With r2SCAN meta-GGA, we obtain for KVMoO6 (Cm) a volume of 14.6 Å³ per atom.
With r2SCAN meta-GGA, we obtain for hexagonal CsIrS₂ (P6₃/mmc, no. 194) a magnetic moment of 0.00 μB per atom.
With HSE06 hybrid DFT, we obtain for orthorhombic Ga₂N₄Sr₃ (Pnna, no. 52) a theoretical least direct gap of 2.76 eV.
Calculations on MgPt4Al4 (I4/mmm) (wavelength: 633, thickness: 10) with DFT (PBE) yield a least plasma energy over polarisations of 2.00 eV, a reflectance at 633 nm of 63 %, a plasmonic quality −ε1/ε2 at 633 nm of 0.43, a lightness L* of 83, a redness a* of -2 and a yellowness b* of 5.
With DFT (PBEsol), we obtain for tetragonal Al₂CaZn₂ (I4/mmm, no. 139) a phonon-limited resistivity at 300 K of 8.3 μΩ cm.
With DD-r²SCANH with spin-orbit coupling, we obtain for tetragonal HgNa₂O₂ (I4/mmm, no. 139) a theoretical band gap of 4.10 eV.
Calculations on RbB5C (P4/nmm) with r2SCAN meta-GGA yield a formation energy of -0.11 eV per atom.
With r²SCAN+rVV10, we obtain for tetragonal O₁₅Ta₇ (I4̄m2, no. 119) a width of the clear window above the lowest plasmon of 1.39 eV, a width of the hyperbolic range of photon energy of 1.46 eV, a chroma C* of 53, a lightness L* of 69, a redness a* of 9 and a yellowness b* of 53.
Calculations on orthorhombic Br₄GaK (Ama2, no. 40) with r²SCAN, static, by perturbation theory yield a powder's static d of 2.74 pm/V and a static d for like polarisations in the best direction of 3.86 pm/V.
Calculations on monoclinic C₄Th (C2/m, no. 12) (compare: mixture) with DFT (PBEsol) yield a volume in PBEsol of 11.88 Å³ per atom and a formation energy in PBEsol of -0.105 eV per atom.
Calculations on Ce3InN (Pm-3m) with r2SCAN meta-GGA (remark: the magnetic order is undecided) yield a largest atomic moment of 0.83 μB, a magnetisation of 0.00 T, a size of the spin polarisation at Fermi level of 0.0 % and a lead of parallel spins over the best other order of 0.0 meV per magnetic atom.
With r²SCAN+rVV10, we obtain for tetragonal GeRhSr (P4/nmm, no. 129) a formation energy of -0.75 eV per atom.
With a learned potential, Reuss's bound at 300 K, on a structure that the potential relaxed and DFT didn't, we obtain for hexagonal La₃Sb₅Ti (P6₃/mcm, no. 193) a Reuss bulk modulus at 300 K by a learned potential of 65.9 GPa.
With r²SCAN+rVV10, we obtain for BaAl2Se4 (P4/nbm) a theoretical least direct gap of 3.51 eV.
Calculations on tetragonal AgCu₂Te₄V (P4̄2m, no. 111) with r²SCAN+rVV10 yield a static dielectric constant of 10.8.
Calculations on hexagonal F₃NaSn (P6₃mc, no. 186) with DFT (PBEsol) yield a least principal strain coefficient in a field along the polar axis of 3.1 pC/N, a largest coupling of a shear thickness vibration of 32.2 %, a largest transverse coefficient e31,f of a clamped film of 0.34 C/m² and a largest harvesting figure e31,f²/ε of 1.8 GPa.
With r²SCAN+rVV10, we obtain for tetragonal Ga₂MgTe₄ (P4̄2m, no. 111) a volume of 31.8 Å³ per atom.
With r²SCAN+rVV10, we obtain for cubic Ba₂Pt (Fm3̄m, no. 225) a theoretical band gap of 0.00 eV.
Calculations on trigonal AgH₂Pd₂ (P3m1, no. 156) with r2SCAN meta-GGA yield a density of 9.72 g/cm³, an energy above competing phases of 11 meV/atom and a states at Fermi level of 0.25 per eV per atom.
Calculations on Nb3ReCo2 (Fmm2) with r2SCAN meta-GGA yield a density of 10.94 g/cm³, an energy above competing phases of 111 meV/atom, a cohesive energy of 6.14 eV/atom and a states at Fermi level of 1.03 per eV per atom.
Calculations on tetragonal AuCuMn₃ (P4/nmm, no. 129) with r²SCAN, from the Fermi surface yield a mean plasma frequency of 4.20 eV.
Calculations on orthorhombic I₃LiRa (Cmcm, no. 63) (temperature: 300) with self-consistent phonons (a learned potential corrected by PBEsol, on DFT's structure as the potential relaxed it when warm) yield a lowest static frequency in the superlattice at 300 K by SCPH in a potential corrected to PBEsol of 15 cm⁻¹, a static frequency of the softest mode that doubles the cell at 300 K by SCPH in a potential corrected to PBEsol of 15 cm⁻¹, a static frequency of the lowest optical mode at Γ at 300 K by SCPH in a potential corrected to PBEsol of 24 cm⁻¹, a static frequency of the lowest optical mode at Γ, if it's polar, at 300 K by SCPH in a potential corrected to PBEsol of 24 cm⁻¹, an anharmonicity σ at 300 K by SCPH as relaxed by a learned potential corrected to PBEsol of 0.44 and a volume at 300 K by SCPH in a potential corrected to PBEsol of 37.34 Å³ per atom.
Calculations on Li2HgSiSe4 (I-42m) with HSE06 hybrid DFT yield a formation energy of -0.84 eV per atom.
Calculations on rhombohedral CCaO₃ (R32, no. 155) with DFT (PBEsol) yield a magnetic moment of 0.00 μB per atom.
Calculations on YbAlF5 (C2/c) with r2SCAN meta-GGA yield a magnetic moment of 0.00 μB per atom.
With r2SCAN meta-GGA, we obtain for trigonal BeGa₂O₄ (P3̄m1, no. 164) a density-of-states mass of the electrons of 0.36 mₑ, an electron mass in the lightest direction of 0.32 mₑ, an electron mass in the heaviest direction of 0.48 mₑ, an electrons' distance to the next band at their edge of 3.20 eV, a density-of-states mass of the holes of 1.24 mₑ and a hole mass in the lightest direction of 1.14 mₑ.
Calculations on InSCl (R-3m) with rev-vdW-DF2 yield a theoretical band gap of 2.06 eV.
Calculations on tetragonal GaKS₂ (I4̄2d, no. 122) (wavelength: 1064) with crystal optics for second-harmonic generation (PBE's bands, shifted to HSE06's gap) yield a birefringence at 1064 nm of 0.052 and a shortest phase-matched harmonic of 656 nm.
With r²SCAN+rVV10, we obtain for tetragonal AsCaK (P4/nmm, no. 129) a density of 2.60 g/cm³, an energy above competing phases of -60 meV/atom and a cohesive energy of 3.10 eV/atom.
Measurements on CaP2Zn2 (P-3m1) find a volume of 19.31 Å³/atom (diffraction). With r²SCAN+rVV10, we obtain for trigonal CaP₂Zn₂ (P3̄m1, no. 164) a volume of 18.8 Å³ per atom.
With r2SCAN meta-GGA, we obtain for tetragonal HgPt₃Zn₂ (P4/mmm, no. 123) a formation energy of -0.43 eV per atom.
With time-dependent LDA, we obtain for tetragonal B₂CIr₂Pu (I4/mmm, no. 139) a main peak of electron energy loss by TDDFT of 32.2 eV.